Calculated properties

PET-OMAD-S (machine-learned potential) run on hexagonal CGaRe2 (space group P63/mmc, No. 194) finished: compression modulus = 269 GPa
DFT (PBEsol) run on tetragonal O3RuSr (space group I4/mcm, No. 140), +1.2% biaxial strain in the (100) plane finished: average volume per atom = 12.1 Å^3/atom; vs experiment: unstrained O3RuSr (Pnma): volume = 12.08 Å³/atom (diffraction)
revPBE0 run on GaAl4P2As3 (space group R3m), +5.4% shear strain between [11-20] and [0001] finished: calculated bandgap energy = 2.42 eV
r2SCAN meta-GGA run on Ni5PbGe (space group P4/mmm), on the lattice of Pt5PbGe finished: compression modulus = 27 GPa
TASK run on monoclinic C7H4NiO2S7 (space group C2/c, No. 15), at 1 GPa (remark: doubtful) finished: electron effective mass = 5.30 m₀
BLYP run on trigonal AlMoN4Ru2 (space group P3m1, No. 156) finished: calculated bandgap energy = 0.00 eV
HSE06 hybrid DFT run on rhombohedral Ba3OS4Si (space group R3m, No. 160), at 0.5 GPa finished: dilatation ΔV/V = -1.207 %
HSE06 hybrid DFT run on karrooite (MgO5Ti2) (space group Cmcm, No. 63), +1.6% biaxial strain in the (010) plane finished: calculated direct band gap = 4.488 eV; vs experiment: unstrained MgO5Ti2 (pseudobrookite, Cmcm): band gap = 3.4 eV
HSE06 hybrid DFT run on CsLiWO4 (space group I-4) finished: calculated bandgap energy = 6.29 eV
vdW-DF-cx run on monoclinic C10H8BrN3O2 (space group P21/m, No. 11), -1% biaxial strain in the (001) plane finished: calculated direct band gap = 2.358 eV
r2SCAN meta-GGA run on NiAu3InBi (space group P3m1) finished: average volume per atom = 20.1 Å^3/atom
PET-MAD-S 1.6 (machine-learned potential) run on cubic AgAuV6 (space group Pm-3, No. 200) finished: formation energy = 0.12 eV/atom
bond-order (force field) run on rhombohedral Cd2Te7Zn5 (space group R3m, No. 160), -0.5% biaxial strain in the (0001) plane finished: total energy per atom referenced to zero strain = 0.338 meV per atom, average of the two in-plane principal stresses (tension taken as positive) = -0.381 GPa
r2SCAN meta-GGA run on hexagonal InN2PbTi4 (space group P-6m2, No. 187), -3.6% biaxial strain in the (0001) plane, other dimensions held finished: density of states within about 0.2 eV of the Fermi energy = 0.581 states/eV per atom, total energy per atom referenced to zero strain = 35.03 meV per atom, average of the two in-plane principal stresses (tension taken as positive) = -10.66 GPa
PBEsol+SOC run on FeRhAu (space group P4/nmm) finished: density of states within about 0.2 eV of the Fermi energy = 1.007 states/eV per atom, maximum atom-resolved spin moment = 2.742 Bohr magnetons, largest absolute orbital contribution to an atom's magnetic moment = 0.052 Bohr magnetons
DFT (PBEsol) run on rhombohedral BrCdPSr (space group R3m, No. 160) finished: electron effective mass = 0.17 m₀